First-principles data

phi-In$_2$Ag (I4/mcm) was studied in SevenNet-0 (machine-learned potential), where its average volume per atom equals 23.6 Å³ per atom. When it is measured, the volume is 22.17 Å³/atom (diffraction).
Within PBEsol, monoclinic ordered ZnS$_{0.25}$Se$_{0.75}$ (Pm) is found to have an average volume per atom of 21.6 Å³ per atom.
Within LDA, hexagonal Y$_4$As$_2$O$_3$ (P$\bar{6}$m2) is found to have an average volume per atom of 18.0 Å³ per atom.
Within PET-OMAD-S (machine-learned potential), HfNbSi4 (Amm2) is found to have an average volume per atom of 15.2 Å³ per atom.
Within PBEsol, orthorhombic CuAuO (Cmme) is found to have an average volume per atom of 14.8 Å³ per atom.
monoclinic ordered Ta$_{0.25}$Nb$_{0.75}$S$_2$ (P2/m) was studied in PBE+D3(BJ), where its average volume per atom equals 18.9 Å³ per atom.
Within PBE+U, tetragonal NiCdCs$_2$F$_6$ (P4/mmm) is found to have an average volume per atom of 17.2 Å³ per atom.
face-centered cubic Ir was studied in optB88-vdW, where its average volume per atom equals 14.6 Å³ per atom. Experimentally, it has a volume of 14.15 Å³/atom (diffraction).
Within LDA, monoclinic ordered Sn$_{0.25}$Ge$_{0.75}$Te (Pm) is found to have an average volume per atom of 27.2 Å³ per atom.
orthorhombic VTiSi$_4$ (Amm2) was studied in SevenNet-0 (machine-learned potential), where its average volume per atom equals 13.6 Å³ per atom.
Within PET-MAD-S 1.6 (machine-learned potential), trigonal AlBN$_2$ (P3m1) ((0001) biaxial strain, ε = +1.5%) is found to have an average volume per atom of 8.4 Å³ per atom.
Within GFN1-xTB (tight binding), trigonal GeC (P3m1) ((0001) biaxial strain, ε = -1.5%) is found to have an average volume per atom of 12.1 Å³ per atom.
monoclinic ordered Ga$_{0.25}$Sc$_{0.75}$N (Pm) was studied in r2SCAN, where its average volume per atom equals 12.9 Å³ per atom.
FeRu3Zn2Pb2 (I4mm) was studied in PBE, where its average volume per atom equals 16.3 Å³ per atom.
hexagonal PtSi (P6$_3$/mmc) (under an applied pressure of 12 GPa) was studied in PBE, where its average volume per atom equals 15.2 Å³ per atom. In experiments on PtSi (Pnma) at ambient pressure, the volume is 14.95 Å³/atom (diffraction).
cubic IrPd$_2$Ti (Fm$\bar{3}$m) was studied in PBEsol, where its average volume per atom equals 14.7 Å³ per atom.
ilmenite-type SnZnO$_3$ (R$\bar{3}$) ((10$\bar{1}$0) biaxial strain, ε = +0.5%) was studied in SevenNet-l3i5+D3(BJ) (machine-learned potential), where its average volume per atom equals 11.7 Å³ per atom.
monoclinic ordered Si$_{2.5}$Ge$_{0.5}$N$_4$ (Pm) (uniaxially strained by +1.5% along [100]) was studied in PET-MAD-S 1.6 (machine-learned potential), where its average volume per atom equals 10.8 Å³ per atom.
CdZnCl2Br2 (Cm) (+1% biaxial strain in the (100) plane) was studied in PET-MAD-S 1.6+D3(BJ) (machine-learned potential), where its average volume per atom equals 25.3 Å³ per atom.
Within PBEsol, rhombohedral FeBiO$_3$ is found to have an average volume per atom of 12.1 Å³ per atom. In the lab, FeBiO3 (R3c) shows a volume of 12.36 Å³/atom (296 K, diffraction).
SiO2 (P6222) (at 4 GPa) was studied in CHGNet 0.3.0 (machine-learned potential), where its average volume per atom equals 13.6 Å³ per atom. When SiO2 (P6222) at ambient pressure is measured, the volume is 13.23 Å³/atom (diffraction).
Within PBE, monoclinic ordered NiGe$_{0.25}$Si$_{0.75}$ (P2$_1$) (under an applied pressure of 8 GPa) is found to have an average volume per atom of 12.1 Å³ per atom.
cubic Fe (Fm$\bar{3}$m) was studied in r2SCAN (remark: doubtful), where its average volume per atom equals 9.9 Å³ per atom. In the lab, Fe (Im-3m) shows a volume of 11.84 Å³/atom (diffraction).
rhombohedral GaZn$_4$HgOs$_2$ (R$\bar{3}$m) was studied in PBE, where its average volume per atom equals 15.1 Å³ per atom.